First-principles data

DFT (r2SCAN) predicts that a (20-21) slab of Sr3CrS5 [P63/mcm, no. 193] (remark: perhaps lowered by a distortion) has a surface energy per unit area of 0.63 J/m^2.

hybrid DFT (HSE06) gives SbSiTe3 [R-3, no. 148] a calculated minimum direct energy gap of 0.92 eV. Experiment gives it a band gap of 0.6 eV (powder, optical absorption edge).